DFT results

We ran PBE+D3(BJ) on SnMgO2 [P4mm] (remark: doubtful) and found that its hole effective mass (harmonic mean over directions) is 1.688 m_e. We ran PET-OMAD-S (machine-learned potential) on Ta2Nb2TiC5 [Cm, #8] (remark: without LO-TO splitting) and found that its highest phonon wavenumber at q = 0 (without LO–TO splitting) is 685 cm^-1. When Ca2CdH6 [I4/mmm] (on the lattice of Ca2HgH6) is calculated with AM05, the N(E) within ~0.2 eV of E_F is 0.019 states/eV per atom. We ran MACE-MPA-0+D3(BJ) (machine-learned potential) on wurtzite cadmium(II) telluride [P63mc, #186] (uniaxially strained by -0.5% along [0001]) and found that its volume per atom is 35.1 Å3/atom. Experiment gives unstrained CdTe (F-43m) a volume of 34.01 Å³/atom (diffraction). We ran PBEsol on Sr2Ca2As2O [Imm2, #44] and found that its bulk modulus is 53 GPa. When Ca2Sn2Se3Te3 [Cm, #8] is calculated with MACE-MPA-0 (machine-learned potential) (remark: doubtful: it relaxed to a cell whose proportions differ from the given one's by over 8%), the formation enthalpy is -0.79 eV/atom. We ran PW91 on HfNb3O8 [Immm] (remark: doubtful: it includes the strain energy of another functional's geometry) and found that its formation enthalpy is -2.73 eV/atom. We ran SevenNet-l3i5 (machine-learned potential) on CuIn2Al3O8 [Cm] (-0.8% biaxial strain in the (001) plane) and found that its volume per atom is 11.3 Å3/atom. When titanium(IV) oxide (TiO2) [Pnma, #62] (biaxial ε_∥ = -1%, (010) plane) is calculated with PBE, the a-axis length is 5.921 Å, the lattice constant b is 3.788 Å, the c lattice constant is 8.974 Å, the mass density is 2.635 g/cm³, the average nearest-neighbor distance is 1.846 Å and the d_min(Ti–first shell) is 1.790 Å. When unstrained TiO2 (rutile, P42/mnm) is measured, the density is 4.2 g/cm³ (specific gravity). We ran PBE+D3 on lanthanum aluminium oxide (LaAlO3) [Imma, #74] (at a pressure of 4 GPa) (remark: doubtful) and found that its hole effective mass (harmonic mean over directions) is 1.583 m_e. When Y5AlN6 [P-6m2, #187] is calculated with HSE06, the computed E_g^dir is 2.192 eV. We ran revPBE on iron(III) titanate (Fe2TiO5) [Cmc21, #36] (+3% axial strain along [100] at fixed cross-section) and found that its max. atomic spin moment m_s is 3.982 Bohr magnetons. We ran LAK on Ba2BiTaO6 [P4/mmm, #123] (remark: doubtful: it includes the strain energy of another functional's geometry) and found that its formation enthalpy is -2.65 eV/atom. We ran PBE+D3 on AuCu3O8 [Amm2, #38] (remark: doubtful: it includes the strain energy of another functional's geometry) and found that its formation enthalpy is 0.01 eV/atom. We ran PBE on B1 cadmium monoxide and found that its bulk modulus is 126 GPa. When CdO (Fm-3m) is measured, the bulk modulus is 150 GPa (powder, high-pressure X-ray diffraction). We ran PBE on TiPtNi2Si4 [Pm, #6] and found that its computed E_gap is 0.00 eV. We ran r2SCAN on In5Bi3 [I4/mcm] and found that its a-axis length is 8.404 Å, its c lattice constant is 13.11 Å, its mass density is 8.617 g/cm³, its average nearest-neighbor distance is 3.208 Å, its d_min(In–first shell) is 3.175 Å and its maximum first-shell bond length around indium is 3.886 Å. In experiments on In5Bi3 (I4/mcm), a = 8.544, c = 12.68 Å (tetragonal). When VCrMo2N4 [P-3m1] (-2.4% biaxial strain in the (0001) plane) is calculated with SevenNet-0 (machine-learned potential), the volume per atom is 9.0 Å3/atom. When cubic Laves phase SrPd2 is calculated with PBE (remark: without LO-TO splitting), the highest phonon wavenumber at q = 0 (without LO–TO splitting) is 210 cm^-1. We ran PBEsol on α-CsCl [Pm-3m] and found that its a-axis length is 4.066 Å, its mass density is 4.160 g/cm³ and its average nearest-neighbor distance is 3.521 Å. When it is measured, a = 4.12 Å (cubic CsCl type, quoted experimental value) and the density is 3.99 g/cm³ (CsCl type, 293 K, X-ray density). We ran PBEsol on copper(I) gallium oxide (CuGaO2) [R3m, #160] (biaxial ε_∥ = +1.5%, (0001) plane) and found that its N(E) within ~0.2 eV of E_F is 0.356 states/eV per atom, its average band velocity magnitude at E_F is 1.909 10⁵ m/s, its ΔE vs. the undeformed cell is 3.746 meV/atom and its average of the two in-plane principal stresses (tension taken as positive) is 3.679 GPa. When Si7Ge [P-43m] is calculated with PBEsol, the Voigt-Reuss-Hill Poisson ratio ν_VRH is 0.228, the empirically estimated Vickers hardness is 9.100 GPa, the speed of sound (longitudinal, polycrystalline) is 7.890 km/s, the shear sound speed (polycrystalline) is 4.685 km/s and the Debye temperature Θ_D from the average sound velocity is 565.7 K. When Pt3CoSi4 [P21/m, #11] (biaxial ε_∥ = +3%, (010) plane) is calculated with PBE, the computed E_gap is 0.00 eV. When Nb2CuAl [Pmmm] (-1% biaxial strain in the (001) plane) is calculated with WC, the N(E) within ~0.2 eV of E_F is 0.625 states/eV per atom, the average band velocity magnitude at E_F is 3.920 10⁵ m/s, the ΔE vs. the undeformed cell is 2.058 meV/atom and the average of the two in-plane principal stresses (tension taken as positive) is -2.337 GPa.